PBEsol predicts that a Sn substitutional on In in 3R-AgInO2 (substituted fraction x = 1/7) has a length of lattice vector a of 3.282 Å, a length of lattice vector c of 18.97 Å, an average nearest-neighbor distance at the 6-coordinate dopant site of 2.105 Å and a per-atom volume change ΔV/V0 of 0.784 %.
LDA gives Ga6Al12P3Si2As13 (P31m, trigonal) (short dopant–dopant distance) a length of lattice vector a of 6.802 Å, a length of lattice vector c of 19.73 Å and a minimum Si–Si separation of 3.927 Å.
PBE+D3(BJ) gives P substituting for S (site 3 of 3) in TaMoS3Se (P3m1) (1 in 12) a length of lattice vector a of 3.263 Å, a length of lattice vector c of 12.09 Å, an average nearest-neighbor distance at the 3-coordinate dopant site of 2.456 Å and a per-atom volume change ΔV/V0 of -0.261 %.
r²SCAN+rVV10 gives GeBi4Te7 (P-3m1) a length of lattice vector a of 4.357 Å and a length of lattice vector c of 24.44 Å. Experimentally, it has a = 4.352, c = 23.925 Å (hexagonal).
r2SCAN predicts that a Sn substitutional on Ga in Cu2InGaTe4 (I-4, tetragonal) (substituted fraction x = 1/4) has a length of lattice vector a of 6.174 Å, a length of lattice vector c of 12.35 Å, an average nearest-neighbor distance at the 4-coordinate dopant site of 2.917 Å and a per-atom volume change ΔV/V0 of 2.075 %.
r²SCAN+rVV10 predicts that GeBi2Te4 (R-3m, rhombohedral) has a length of lattice vector a of 4.337 Å, a length of lattice vector c of 42.02 Å, a mass per unit volume of 7.285 g/cc, an average nearest-neighbor distance ⟨dNN⟩ of 3.030 Å and a mean interlayer spacing ⟨d⟩ of 14.01 Å. Experiment gives GeBi2Te4 (R-3m) a = 4.318, c = 41.217 Å (300 K, powder XRD) and a density of 7.512 g/cm³ (trigonal, X-ray density).
r2SCAN predicts that Sc3In2N5 (I4/mmm, tetragonal) has a length of lattice vector a of 3.229 Å, a length of lattice vector c of 23.00 Å, a mass per unit volume of 6.019 g/cc, an average nearest-neighbor distance ⟨dNN⟩ of 2.255 Å and an In–neighbour distance averaged over the 6 closest atoms of 2.300 Å.
PBE predicts that SnSi3Ge4 (Amm2, orthorhombic) (-2% biaxial strain in the (001) plane) has a length of lattice vector a of 3.979 Å, a b-axis length of 7.976 Å and a length of lattice vector c of 11.70 Å.
LDA predicts that RuWN2 (P3m1, trigonal) has a length of lattice vector a of 2.824 Å, a length of lattice vector c of 6.375 Å, a mass per unit volume of 11.80 g/cc, an average nearest-neighbor distance ⟨dNN⟩ of 1.995 Å and a closest atom–atom distance of 1.976 Å.
PBEsol gives Rh3AgCu4 (P3m1, trigonal) a length of lattice vector a of 2.654 Å and a length of lattice vector c of 17.06 Å.
PBE+D3(BJ) predicts that Sb2Te3 (Pnma, orthorhombic) has a length of lattice vector a of 12.49 Å, a b-axis length of 4.216 Å, a length of lattice vector c of 12.02 Å, a mass per unit volume of 6.571 g/cc, an average nearest-neighbor distance ⟨dNN⟩ of 2.910 Å and a mean interlayer spacing ⟨d⟩ of 6.246 Å. Measurements on Sb2Te3 (tellurantimony, R-3m) find a density of 6.511 g/cm³ (calculated from cell, X-ray).
r2SCAN predicts that Cu15Al4 (P4/mmm, tetragonal) has a length of lattice vector a of 3.623 Å and a length of lattice vector c of 17.81 Å.
r2SCAN gives InGaTe2 (R-3m) a length of lattice vector a of 4.292 Å and a length of lattice vector c of 20.87 Å.
PBEsol gives PtNiSi (F-43m, cubic) a length of lattice vector a of 5.479 Å.
PBE predicts that wurtzite InN has a length of lattice vector a of 3.583 Å, a length of lattice vector c of 5.790 Å, a mass per unit volume of 6.647 g/cc, an average nearest-neighbor distance ⟨dNN⟩ of 2.184 Å and an In–neighbour distance averaged over the 4 closest atoms of 2.187 Å. In experiments on it, a = 3.54, c = 5.704 Å (hexagonal) and the density is 6810 kg/m³, or 6.81 g/cm³ (wurtzite, 300 K).
r2SCAN gives a Ga substitutional on Cd in CdZnS2 (P-4m2, tetragonal) (substituted fraction x = 1/8) a length of lattice vector a of 3.965 Å, a length of lattice vector c of 5.678 Å, an average nearest-neighbor distance at the 4-coordinate dopant site of 2.360 Å and a per-atom volume change ΔV/V0 of -0.055 %.
PBEsol gives a C substitutional on N (next to 2 Al and 4 Sc) in Sc3AlN4 (Cmmm, orthorhombic) (C doping level: 12.5%) a length of lattice vector a of 6.192 Å, a b-axis length of 8.859 Å, a length of lattice vector c of 3.119 Å, an average nearest-neighbor distance at the 6-coordinate dopant site of 2.210 Å and a per-atom volume change ΔV/V0 of 1.538 %.
PBE predicts that an Al substitutional on Cd in CdZn2O3 (P3m1, trigonal) (substituted fraction x = 1/4) has a length of lattice vector a of 3.353 Å, a length of lattice vector c of 8.210 Å, an average nearest-neighbor distance at the 4-coordinate dopant site of 1.803 Å and a per-atom volume change ΔV/V0 of -3.612 %.
PBEsol predicts that CoB (Cmcm, orthorhombic) has a length of lattice vector a of 2.813 Å, a b-axis length of 7.143 Å, a length of lattice vector c of 3.019 Å, a mass per unit volume of 7.637 g/cc, an average nearest-neighbor distance ⟨dNN⟩ of 1.947 Å and a closest atom–atom distance of 1.841 Å. In the lab, CoB (Pnma) shows a density of 7.25 g/cm³ (single crystal, 291 K, specific gravity).
r2SCAN gives NaMgBO3 (C2/c) a length of lattice vector a of 4.987 Å, a b-axis length of 8.794 Å and a length of lattice vector c of 5.476 Å. In experiments on NaMgBO3 (C2/c), a = 5.013, b = 8.801, c = 5.528 Å (295 K, powder X-ray diffraction, on the paper's own axes).
PBEsol gives MoP4 (C2/c, monoclinic) a length of lattice vector a of 5.292 Å, a b-axis length of 11.11 Å, a length of lattice vector c of 5.775 Å, a mass per unit volume of 4.591 g/cc, an average nearest-neighbor distance ⟨dNN⟩ of 2.239 Å and an angle between the a and c axes of the conventional cell of 110.5 deg. Experiment gives it a = 5.313, b = 11.139, c = 5.82 Å (on the paper's own axes).
rev-vdW-DF2 gives TiMoTe4 (P-6m2, hexagonal) (+1.5% biaxial strain in the (0001) plane) a length of lattice vector a of 3.691 Å and a length of lattice vector c of 13.64 Å.
PBE predicts that IrPt2NiSi4 (Pm, monoclinic) has a length of lattice vector a of 5.453 Å, a b-axis length of 3.521 Å, a length of lattice vector c of 6.001 Å, a mass per unit volume of 10.86 g/cc, an average nearest-neighbor distance ⟨dNN⟩ of 2.396 Å and an Ir–neighbour distance averaged over the 10 closest atoms of 2.652 Å.
PBE predicts that an O substitutional on H (3-fold site) in SrCaH4 (Pmn21, orthorhombic) (O doping level: 6.25%) has a length of lattice vector a of 3.741 Å, a b-axis length of 6.066 Å, a length of lattice vector c of 7.043 Å, an average nearest-neighbor distance at the 3-coordinate dopant site of 2.387 Å and a per-atom volume change ΔV/V0 of -1.365 %.